Task: estimate the r2SCAN, from the elastic constants result for lutetium oxyfluoride in #216.
Answer: longitudinal elastic wave velocity of the polycrystalline aggregate 5.39 km/s, polycrystalline transverse sound velocity 2.88 km/s and θ$_{D}$ from the elastic constants C$_{ij}$ 409 K

Q: What does r²SCAN give for Ca$_{2}$AlTaO$_{6}$ (calcium aluminum tantalum oxide) in #148?
A: The ρ$_{calc}$ is 5.74 g/cm3, the signed distance to the hull of all other phases (positive above) is 10 meV atom⁻¹ and the cohesive energy per atom is 6.63 eV per atom.

Task: estimate the r²SCAN result for Ca$_{3}$Zr$_{2}$Ta$_{2}$N$_{8}$ (calcium zirconium tantalum nitride) in #12.
Answer: net spin moment 0.00 μB per atom

Task: estimate the r2SCAN+rVV10 result for the (1 0 0) surface plane of AgNbO(SeO$_{3}$)$_{2}$ in #63.
Answer: semilocal EA 3.20 eV and VBM depth below vacuum (semi-local functional) 5.20 eV

Task: estimate the GGA-PBEsol result for Sb in Cu at 380 °C and −1.5 GPa (remark: positive pressure is hydrostatic tension).
Answer: impurity–vacancy binding energy 0.483 eV and effective attempt frequency 3.22 THz

Task: estimate the r²SCAN result for strontium lanthanum aluminate in #63.
Answer: r2SCAN electronic dielectric constant 4.03
Measurements on SrLaAlO4 (tetragonal, I4/mmm) find an electronic permittivity of 4.2 (along a, infrared reflectance).

Task: estimate the r²SCAN result for LiBaAl$_{4}$O$_{6}$N in #186.
Answer: net spin moment 0.00 μB per atom

Task: estimate the r²SCAN result for Y$_{2}$ScPd intermetallic in #62.
Answer: atomic volume 26.1 Å^3/atom

Q: What does r2SCAN+rVV10 give for AgCuI$_{2}$ (silver copper iodide) in #115?
A: The E$_{f}$ is -0.20 eV per atom.

Task: estimate the r2SCAN+rVV10 result for Ca$_{4}$AsCl$_{5}$ in #71.
Answer: ρ$_{calc}$ 2.63 g/cm3 and cohesive energy per atom 4.31 eV per atom

Task: estimate the drift-diffusion with HSE06 capture coefficients and PBE+U band edges corrected to HSE06 result for the Li–O complex in 400-nm-thick Ga$_{18}$In$_{18}$N$_{36}$ with a doping concentration of 3×10¹⁷ cm⁻³.
Answer: open circuit voltage (Voc) 1.14 V

Task: estimate the r²SCAN result for Si: the Si(001) surface with 1 Cl and 2 H added, structure c50530.
Answer: energy change from the start -7.26 eV

Task: estimate the r²SCAN result for InAlO$_{3}$ (indium aluminum oxide) in #161.
Answer: ρ$_{calc}$ 6.20 g/cm3, signed distance to the hull of all other phases (positive above) 60 meV atom⁻¹ and cohesive energy per atom 5.42 eV per atom

Q: What does r²SCAN give for Li$_{2}$PdO$_{3}$ (lithium palladium oxide) in #12?
A: The E$_{f}$ is -1.44 eV per atom.

Q: What does HSE give for threefold vacancy beside Zr and Al in polar HfO2 at Δμ(O) = −2 eV?
A: The thermal trap depth of the first electron is 1.99 eV, the structural relaxation energy associated with the first electron is 1.16 eV and the E$_{bind}$ is 1.25 eV.

Task: estimate the rev-vdW-DF2 result for thulium tritelluride in #63.
Answer: E$_{f}$ -0.88 eV per atom

Q: What does r²SCAN give for kappa-Co$_{3}$AlC?
A: The maximum local magnetic moment is 0.99 μB, the J$_{s}$ is 0.65 T, the absolute value of the spin polarization at E$_{F}$ is 5 % and the energy advantage of parallel spin alignment over the best alternative arrangement is 19 meV per magnetic atom.

Task: estimate the r²SCAN result for aluminum nitride in #39.
Answer: calculated electronic band gap 3.98 eV
Experimentally, AlN (hexagonal) has a band gap of 6.2 eV (300 K, direct).

Task: estimate the GGA-PBE result for the (110) surface of MgPt6Cd in Fm-3m.
Answer: E$_{surf}$ 1.44 J m-2

Q: What does r2SCAN+rVV10 give for the (201) surface of BaTaO2N in P4/mmm (another cut)?
A: The E$_{surf}$ is 1.82 J m-2.

Q: What does r²SCAN give for C15 TaV$_{2}$?
A: The atomic volume is 14.9 Å^3/atom.
When it is measured, the volume is 15.29 Å³/atom (diffraction).

Q: What does r2SCAN+rVV10 give for Ti$_{2}$OsAu$_{2}$ intermetallic in #139?
A: The E$_{f}$ is -0.51 eV per atom.

Task: estimate the r2SCAN+rVV10 result for MgAl$_{2}$Te$_{4}$ (magnesium aluminum telluride) in #82.
Answer: ρ$_{calc}$ 4.34 g/cm3, signed distance to the hull of all other phases (positive above) -19 meV atom⁻¹ and cohesive energy per atom 3.45 eV per atom

Q: What does r²SCAN give for ScPdGa$_{4}$ intermetallic in #63?
A: The E$_{f}$ is -0.52 eV per atom.